{"formula": "rock-salt CdO", "case": "at 8 gigapascals", "xc": "DFT (LDA)", "volume per atom [Å³ per atom]": 11.9, "experimental value": "CdO (Fm-3m) at ambient pressure: volume = 12.94 Å³/atom (diffraction)"}
{"formula": "AuCuO4F2", "case": "2D sheet", "xc": "LDA+U", "remark": "doubtful", "direction-averaged hole mass m_h (harmonic mean) [m_0]": 2.765}
{"formula": "Hf3WO8", "sg": "Cmmm", "case": "-1.5% biaxial strain in the (001) plane", "xc": "DFT-PBE", "volume per atom [Å³ per atom]": 12.2}
{"formula": "orthorhombic PtNi3Si4", "sg": "Pmc2_1, orthorhombic", "case": "biaxial ε_∥ = +1.5%, (001) plane", "xc": "PET-MAD-S 1.6 (machine-learned potential)", "strain energy [meV/atom]": 3.725, "mean biaxial stress (tension positive) [GPa]": 3.053}
{"formula": "tetragonal InAlO3", "sg": "I4/mcm, tetragonal", "xc": "DFT-PBEsol", "crystallographic density D_x [g/cm³]": 6.354, "⟨d_NN⟩ [Å]": 1.938, "lattice parameter along the a axis [Å]": 5.252, "unit cell dimension c [Å]": 7.192, "average of the 12 shortest interatomic distances from the In site [Å]": 2.619}
{"formula": "2H-Ag", "xc": "DFT-r2SCAN", "density of states within about 0.2 eV of the Fermi energy [states/eV per atom]": 0.275, "VRH shear modulus G [GPa]": 30.14, "Hill-averaged Young's modulus [GPa]": 82.32, "energy relative to fcc [meV/atom]": -1.24, "Hill-averaged Poisson ratio": 0.366, "longitudinal sound velocity v_l (polycrystalline) [km/s]": 3.712, "experimental value": "Ag (Fm-3m): Young's modulus = 83 GPa (polycrystal, annealed, commercial purity), longitudinal speed of sound = 3.65 km/s (isotropic); Ag (fcc, Fm-3m): shear modulus = 30.3 GPa, Poisson's ratio = 0.38"}
{"formula": "Na2MgSe2", "sg": "Ibam", "case": "+2.4% uniaxial strain along [001]", "xc": "DFT-PBEsol", "electron band mass [m_0]": 0.21}
{"formula": "trigonal Co3Al", "sg": "P-3m1, trigonal", "xc": "DFT (LDA)", "magnetic moment [μB/atom]": 0.00}
{"formula": "ZrPtSe4", "case": "2D sheet", "xc": "DFT-PBE", "calculated energy gap [eV]": 0.21}
{"formula": "orthorhombic Hf2GeO6", "sg": "Immm, orthorhombic", "xc": "DFT (LDA)", "calculated minimum direct band gap [eV]": 0.953}
{"formula": "CoPt2NiAl4", "sg": "Pm", "xc": "SevenNet-0 (machine-learned potential)", "volume per atom [Å³ per atom]": 14.0}
{"formula": "rhombohedral CdBe4S4Te", "sg": "R3m, rhombohedral", "xc": "DFT-PBE", "crystallographic density D_x [g/cm³]": 3.636, "⟨d_NN⟩ [Å]": 2.186, "lattice parameter along the a axis [Å]": 3.398, "unit cell dimension c [Å]": 55.41, "average of the 4 shortest interatomic distances from the Be site [Å]": 2.119}
{"formula": "Ni6MoSi6", "sg": "P6/mmm", "xc": "PET-OMat-S (machine-learned potential)", "formation enthalpy [eV atom⁻¹]": -0.45}
{"formula": "trigonal CdZrCSe", "sg": "P3m1, trigonal", "xc": "GW (G0W0 from LDA)", "calculated minimum direct band gap [eV]": 1.643}
{"formula": "LiCaGa", "sg": "P-6m2", "xc": "DFT-r2SCAN", "lattice parameter along the a axis [Å]": 4.811, "unit cell dimension c [Å]": 10.45, "crystallographic density D_x [g/cm³]": 2.777, "⟨d_NN⟩ [Å]": 2.927, "shortest Li nearest-neighbour distance [Å]": 2.777, "maximum first-shell bond length around lithium [Å]": 2.794}
{"formula": "rock-salt CsCl", "sg": "Fm-3m, cubic", "xc": "PBEsol+D3(BJ)", "volume per atom [Å³ per atom]": 38.9, "experimental value": "volume = 43.24 Å³/atom (diffraction)"}
{"formula": "LaLuO3", "sg": "C2/m", "case": "+1.5% uniaxial strain along [010], other dimensions held", "xc": "DFT-PBE", "remark": "doubtful", "direction-averaged hole mass m_h (harmonic mean) [m_0]": 2.442}
{"formula": "orthorhombic RuNbO4", "sg": "Cmmm, orthorhombic", "xc": "DFT-PBEsol", "density of states within about 0.2 eV of the Fermi energy [states/eV per atom]": 0.682, "VRH shear modulus G [GPa]": 79.09, "Hill-averaged Young's modulus [GPa]": 215.3, "Hill-averaged Poisson ratio": 0.361, "longitudinal sound velocity v_l (polycrystalline) [km/s]": 7.491, "transverse sound velocity v_t of the polycrystalline aggregate [km/s]": 3.496}
{"formula": "tetragonal TaRu2Co", "sg": "P4/mmm, tetragonal", "xc": "MACE-MPA-0 (machine-learned potential)", "volume per atom [Å³ per atom]": 14.0}
{"formula": "In4NPAs2", "sg": "Pm", "case": "+2.4% uniaxial strain along [010]", "xc": "DFT-PBE", "volume per atom [Å³ per atom]": 25.2}
{"formula": "tetragonal ordered Ba0.5Ca0.5HfO3", "sg": "P4/mmm, tetragonal", "xc": "DFT-PBE", "volume per atom [Å³ per atom]": 14.4}
{"formula": "tetragonal YRu4Al8", "sg": "I4/mmm, tetragonal", "xc": "PET-OMat-S (machine-learned potential)", "remark": "without LO-TO splitting", "highest-frequency Γ mode without LO–TO splitting [cm-1]": 404}
{"formula": "tetragonal TaNb2SbO10", "sg": "P4mm, tetragonal", "xc": "DFT-PBEsol", "electron band mass [m_0]": 0.38}
{"formula": "Ni4GeSi3", "sg": "P21", "xc": "DFT-r2SCAN", "crystallographic density D_x [g/cm³]": 6.639, "⟨d_NN⟩ [Å]": 2.277, "lattice parameter along the a axis [Å]": 5.125, "length of lattice vector b [Å]": 5.628, "unit cell dimension c [Å]": 6.792, "lattice parameter β (conventional cell) [°]": 90.01}